r²SCAN predicts that Ba2GeO4 in Ama2 has a mean atomic volume of 17.9 A^3/atom. r2SCAN+D3(BJ) gives 3R-NbS2 in R3m a cell length a of 3.332 Å, a c of 18.18 Å, a mass density of 4.474 g/cm3, an average distance from each atom to its closest neighbor of 2.472 Å and a closest interatomic contact involving niobium of 2.470 Å. In the lab, NbS2 (R3m) shows a = 3.329, c = 17.91 Å (3-layer polytype) and a density of 4.4 g/cm³ (rhombohedral, 298 K). HSE06+D3 gives SiCl3 in R-3 (-1.6% biaxial strain in the (0001) plane) a mean atomic volume of 30.6 A^3/atom. MS-B86bl gives SrVF6 in Fm-3m a formation energy per atom of -3.17 eV per atom. r2SCAN+rVV10 gives NiSbSe4 in C2/m (at 1 GPa) a mean atomic volume of 21.8 A^3/atom. GGA-PBEsol predicts that CdSnSTe in R3m has a mean atomic volume of 25.1 A^3/atom. SOGGA11-X predicts that InHgGaF6 in P312 has a lowest photon energy hν with α ≥ 10 μm⁻¹ of 4.126 eV, a reflectance at 589 nm of 6.474 %, a refractive index at 589 nm of 1.683, a k (589 nm) of 0.000, a refractive index at 193 nm of 1.763 and a k (193 nm) of 0.016. r2SCAN+D3(BJ) predicts that Cs3RbK2BiAs in P3m1 (remark: doubtful: it includes the strain energy of another functional's geometry) has a formation energy per atom of -0.48 eV per atom. GGA-PBEsol gives Mg3CdBeSeTe4 in Cm a formation energy per atom of -0.65 eV per atom. vdW-DF-cx gives WMn4Al in F-43m (remark: doubtful) a highest spin moment of any atom of 0.285 μ_B. SCAN+rVV10 predicts that Rb3ReH6 in Fm-3m has a calculated band gap of 0.00 eV. GGA-PBEsol gives LiMgAl4 in F-43m (remark: without LO-TO splitting) an ω_max(Γ) of 443 1/cm. HSE06 gives Ba2CoNi3P8 in P-4m2 a density of electronic states g(E) within roughly 0.4 eV on either side of the Fermi level of 0.316 states/eV per atom. GGA-PBEsol predicts that BaSr2MgTe4 in P2/m has a ⟨d⟩ from the Mg site to its 6 NNs of 3.147 Å. PET-OMAD-S (machine-learned potential) predicts that Pt5Zn3 in Pbam (remark: without LO-TO splitting) has an ω_max(Γ) of 219 1/cm. r²SCAN gives Ta4Pd in I4/m (at 7.5 GPa) a calculated band gap of 0.00 eV. HSE06 gives Mg2Cd3S2Te3 in R3m (on the lattice of Mg2Zn3S2Te3) a calculated band gap of 1.42 eV. vdW-DF-C09 gives NaLaIn2I6 in R3 (remark: doubtful: it relaxed to a cell whose proportions differ from the given one's by over 8%) a conduction-band effective mass of 1.66 m0. GGA-PBEsol gives NaBa2O6Br in Fm-3m (on the lattice of NaBa2O6I) (remark: doubtful) a direction-averaged optical dielectric constant of 4.030 and a mean long-wavelength refractive index of 2.007. r2SCAN+SOC predicts that TlYbBr3 in Pm-3m (remark: 4f levels left out) has a calculated lowest direct bandgap of 3.681 eV. HSE06 predicts that PdNi2AsTe in P2_1/m (remark: doubtful: it includes the strain energy of another functional's geometry) has a formation energy per atom of -0.36 eV per atom. evGW0@r2SCAN predicts that Ba3CaHf2Se8 in P-3m1 has a calculated lowest direct bandgap of 3.264 eV. GW (G0W0@PBEsol) gives Ba2LaSbO6 in R-3 (-1.5% biaxial strain in the (0001) plane) a calculated band gap of 6.10 eV. MEAM (force field) predicts that MnFeNi6 in P4/mmm has a mean atomic volume of 11.3 A^3/atom.